According to DFT-HSE06, GeAs4STe6 (P-3m1) has a calculated VBM–CBM gap of 0.5 eV. At the DFT-PBEsol level, AlB2PAs2 (Imm2) (-2% uniaxial strain along [010]) shows a calculated VBM–CBM gap of 0.5 eV. At the DFT-r2SCAN level, Li3GaI4 (I4/mmm) shows a ΔEf of -1.2 eV per atom. According to OFR2, Hf8CN (Fm-3m) has a ΔEf of -0.6 eV per atom. According to evGW@r²SCAN, CaO2 (C2/c) (-1.5% biaxial strain in the (001) plane) has a calculated VBM–CBM gap of 7.4 eV. At the DFT-HSE06 level, BaGeO (R-3m) (on the lattice of BaGeF) shows a calculated VBM–CBM gap of 0.0 eV. At the PET-OMAD-S (machine-learned potential) level, TiNb2B6 (R-3m) shows a ΔEf of -0.9 eV per atom. According to DFT (LDA), wurtzite SiC has an atomic volume of 10 Å^3/atom. When it is measured, the volume is 10.34 Å³/atom (diffraction). According to DFT-PBEsol, Cs2VI3F (Immm) has a ΔEf of -1.5 eV per atom. At the revTPSS level, SnGe (P3m1) (-0.75% biaxial strain in the (11-20) plane) shows an energy relative to the unstrained structure of 1.035 meV/atom and a mean in-plane normal stress in the tension-positive convention of -0.823 GPa. At the DFT-PBEsol level, Ga3AlP2Bi2 (Amm2) shows a lowest zone-centre optic mode frequency (negative when imaginary) of 26.05 1/cm, an isotropic average of the lattice thermal conductivity tensor at 300 K of 9.383 W/mK and an isotopically pure lattice thermal conductivity κ_pure at 300 K, averaged over x, y and z of 9.446 W/mK. At the r²SCAN0+SOC level, In3Al2Sb2As3 (R3m) (+1% uniaxial strain along [1-100]) shows a calculated VBM–CBM gap of 0.9 eV. At the r²SCAN+SOC level, ScTi2Si2 (P4/mbm) shows a D(E) averaged from about 0.2 eV below to about 0.2 eV above EF of 1.012 states/eV per atom. According to PET-OMAD-S (machine-learned potential), polar orthorhombic HfO2 (Pca21) (+2% biaxial strain in the (100) plane) has an atomic volume of 11 Å^3/atom. In experiments on unstrained HfO2 (P21/c), the volume is 11.53 Å³/atom (diffraction). According to PBEsol+DMFT, VO (R-3m) has a maximum long-time d-shell magnetic moment in the paramagnetic phase of 0.518 μ_B, a max. d-shell μ_inst of 1.786 μ_B and a quasi-particle mass in units of the bare band mass of 1.864. At the HISS level, Os3As2 (P-3m1) (+1.5% shear strain between [0001] and [11-20]) shows a D(E) averaged from about 0.2 eV below to about 0.2 eV above EF of 0.386 states/eV per atom, an energy relative to the unstrained structure of 1.069 meV/atom and a stress in shear of 1.891 GPa. According to DFT-r2SCAN, In2HfBr2I4 (C2/m) has an atomic volume of 39 Å^3/atom. At the PET-MAD-S 1.6 (machine-learned potential) level, Sr2CdP2 (Cmc21) shows a lowest zone-centre optic mode frequency (negative when imaginary) of 73.05 1/cm. At the B3PW91 level, CsRb2InCl6 (R3) shows a calculated minimum direct band gap of 5.578 eV. According to PET-OMat-S+D3(BJ) (machine-learned potential), BeMg3SeTeS2 (Cm) has an atomic volume of 23 Å^3/atom. According to DFT-r2SCAN, TlSe-type InGaTe2 has an a-axis length of 8.539 angstrom, a lattice parameter c of 6.785 angstrom, a ρ of 5.903 g/cc, a mean nearest-neighbor separation of 2.837 angstrom, a min. In–1NN distance of 3.393 angstrom and a d_max from In to its first coordination shell of 3.599 angstrom. According to DFT-HSE06, Ga3AlSb2As2 (Fmm2) has a ΔEf of -0.3 eV per atom. At the DFT-HSE06 level, Sr3Sc2Cu2O5S2 (I4/mmm) shows a calculated minimum direct band gap of 3.046 eV. Experimentally, it has an optical gap of 3.1 eV (at an unstated temperature). According to rVV10, HfZrTiSe6 (P3m1) has a ΔEf of -1.2 eV per atom. According to DFT-PBEsol, Ba2GaTaO6 (Fm-3m) (remark: without LO-TO splitting) has a highest phonon wavenumber at q = 0 (without LO–TO splitting) of 789 1/cm. At the DFT-HSE06 level, NaLiAl2Te4 (I-4) shows an atomic volume of 32 Å^3/atom. According to DFT-PBEsol, Mg6GeO8 (Fm-3m) has an atomic volume of 10 Å^3/atom. According to DFT-HSE06, MgAl2Se4 (I-42m) (-1.5% biaxial strain in the (001) plane) has a calculated VBM–CBM gap of 3.1 eV. According to DFT-r2SCAN, Na2MgSnSe4 (I-4) (at 0.5 GPa) has a lowest zone-centre optic mode frequency (negative when imaginary) of 56.24 1/cm, an average high-frequency dielectric constant of 4.556, a static refractive index n(0) averaged over directions of 2.134 and a double refraction (ne − no) of 0.001. At the DFT-PBEsol level, Sn2GeSe2S (Cm) shows a bulk modulus of 45 GPa. According to PET-MAD-S 1.6 (machine-learned potential), Sr2AuP (Fm-3m) has an atomic volume of 26 Å^3/atom. At the DFT-PBEsol level, W2IrCuAl2 (F222) shows a D(E) averaged from about 0.2 eV below to about 0.2 eV above EF of 0.390 states/eV per atom, a G_VRH of 69.82 GPa, a Young's modulus E in the Hill approximation of 189.8 GPa, an isotropically averaged Drude plasma energy of 3.787 eV, a direction-averaged ρλ of 16.70 10⁻¹⁶ Ω m² and a VRH Poisson's ratio of 0.359.